- ordered La$_2$TiN$_2$Te$_{0.5}$S$_{1.5}$ [Amm2]: r2SCAN meta-GGA average volume per atom 19.0 Å³ per atom
- Sn$_3$P$_4$ [R-3m], (11-20) surface, 4.1 Å film: GGA-PBEsol work function Φ 4.64 eV
- K2Pb2AsSb [P3m1]: rSCAN (remark: doubtful: it includes the strain energy of another functional's geometry) formation enthalpy -0.42 eV atom⁻¹
- anatase-type ZrO$_2$, (110) surface, 5.7 Å film: HSE06@PBE electron affinity (EA) 2.12 eV; vs expt.: ZrO2 (phase not stated): electron affinity 2.5 eV
- Mg3AlB8 [P6/mmm], neutral B-on-Al antisite, 48-atom cell: r2SCAN+D4 electronic DOS in a window of about ±0.4 eV centered on the Fermi energy 0.188 states/eV per atom
- Al$_2$GaN$_2$As [P3m1], substitutional Cd on the Al site (site 3 of 4), 1 in 16: MACE-MPA-0 (machine-learned potential) energy of substitution 3.39 eV
- Sc2BiSbSe6 [Cm]: r2SCAN+D3(BJ) K$_0$ 37 GPa
- GaPd$_2$Sr$_2$ [Immm]: r2SCAN meta-GGA electronic DOS in a window of about ±0.2 eV centered on the Fermi energy 0.459 states/eV per atom
- MnPbAg$_2$Cl$_6$ [R-3], neutral vacancy on the Cl sublattice, 30-atom cell: GAM total spin moment m$_s$ of the cell 16 μ_B, max. atomic spin moment m$_s$ 4.557 μ_B
- CoZr$_2$Si$_2$ [C2/m]: r2SCAN meta-GGA minimum nearest-neighbour distance 2.255 Å
- NaSr2Pb2B3N6 [Fmmm]: GGA-PBEsol average volume per atom 15.1 Å³ per atom
- Au8Ag2InGa [C2/m]: r2SCAN meta-GGA average volume per atom 17.6 Å³ per atom
- CuAg$_2$Mg [Fm-3m], (110) surface, 8.9 Å film: HSE06 hybrid DFT (remark: doubtful: the k-mesh, or the interpolation on it, may be too coarse) work function Φ 4.03 eV
- InGa2Al2N5 [Imm2], neutral In-on-Al antisite, 30-atom cell, from the pure elements: SevenNet-0 (machine-learned potential) E$_{form}$ 3.55 eV
- In$_2$Sc$_3$Y$_2$N$_7$ [I4mm], substitutional O on the N site (next to 5 Sc and 1 Y), 7.14% O: MS2 (remark: doubtful) calculated largest energy gap near the Fermi level 0.354 eV
- zincblende CdS: r2SCAN meta-GGA average volume per atom 25.5 Å³ per atom; vs expt.: volume 24.81 Å³/atom (diffraction)
- Au$_4$Ni [I4/m], (110) surface, 13.4 Å film: WC electronic DOS in a window of about ±0.2 eV centered on the Fermi energy 0.551 states/eV per atom
- Hf$_3$C$_2$N [P-3m1], (10-10) surface, 11.2 Å film: r2SCAN meta-GGA surface energy σ 4.10 J/m²
- PtNi$_2$F$_8$ [C2/m], (100) surface, 9.2 Å film: HSE06 hybrid DFT (remark: not the ground state) electron affinity (EA) 4.74 eV
- MnCu2TeO6 [R3], neutral Cu vacancy (3-fold site), 40-atom cell, from the pure elements: GGA-PBEsol (remark: doubtful: the cells may differ in a second way, such as a distortion that only some of them made, so their differences needn't come from the stated change) E$_{form}$ 0.07 eV
- Mg6CuZn [I4/mmm], (100) surface, 4.4 Å film: r2SCAN meta-GGA surface energy σ 0.83 J/m²
- ordered Hf$_{0.2}$Zr$_{0.8}$Se$_2$ [C2/m]: r2SCAN+D3(BJ) calculated smallest direct gap 0.646 eV
- ZnRh [Pm-3m], (110) surface, 14.7 Å film: HSE06 hybrid DFT work function Φ 4.77 eV
- BiPd$_4$As$_3$ [Imm2]: PET-MAD-S 1.6 (machine-learned potential) Voigt–Reuss–Hill shear modulus 23.84 GPa, isotropic Young's modulus in the Voigt–Reuss–Hill (VRH) scheme 66.69 GPa, ν (Hill average) 0.399, longitudinal wave speed c$_L$ in a polycrystal 3.824 km s⁻¹, polycrystalline shear wave velocity 1.569 km s⁻¹, Debye temperature from elastic constants 200.2 K
- Al$_3$Cu$_2$PtZr$_3$ [P-62m]: HSE12s electronic DOS in a window of about ±0.2 eV centered on the Fermi energy 0.388 states/eV per atom
- In$_3$Sc$_{10}$Te$_3$ [P-62m], neutral vacancy on the Sc sublattice (next to 3 In, 10 Sc and 2 Te), 32-atom cell: HSE06 hybrid DFT electronic DOS in a window of about ±0.4 eV centered on the Fermi energy 0.604 states/eV per atom
- VPdS2 [P-6m2], (11-20) surface, 9.2 Å film: HSEsol (remark: doubtful: it includes the strain energy of another functional's geometry) surface energy σ 1.21 J/m²
- Ag3NO3Se [R3c], Co substituting for Ag, 1 in 12: GGA-PBEsol energy of substitution 0.66 eV
- Si7C2Ge5 [C2]: HSE06 hybrid DFT (remark: doubtful: it includes the strain energy of another functional's geometry) formation enthalpy 0.11 eV atom⁻¹
- ordered Hf$_{0.2}$Zr$_{0.8}$S$_{0.2}$Se$_{1.8}$ [Cm]: rev-vdW-DF2 ΔH$_{mix}$ relative to Hf$_5$SSe$_9$ (Cm) and Zr$_5$SSe$_9$ (Cm) -0.921 meV per atom
- PtIrSc$_2$ [P4/mmm], (110) surface, 9.1 Å film: HSE06 hybrid DFT calculated band gap 0.00 eV
- Cd2Ge2PBi2As [C2]: r2SCAN meta-GGA (remark: doubtful: it includes the strain energy of another functional's geometry) ΔH$_{mix}$ relative to Cd$_2$Ge$_2$PAs$_3$ (C2) and Cd$_2$Ge$_2$PBi$_3$ (C2) 37.81 meV per atom